Computed values

crystal, space group, method, result, expt.
Hf₄C₃Sb₂, P3̄m1, r2SCAN+rVV10, cell volume per atom 17 A^3/atom, -
Si₄O₇Te, P3̄m1, DFT (r2SCAN), cell volume per atom 29 A^3/atom, -
YAsO₄, Cmcm, DFT (r2SCAN), cell volume per atom 14 A^3/atom, YAsO4 (I41/amd): volume 12.40 Å³/atom (diffraction)
ordered ZrGe₀.₁₂₅Si₀.₈₇₅, Cm, DFT (r2SCAN), ΔHf -1.0 eV atom⁻¹, -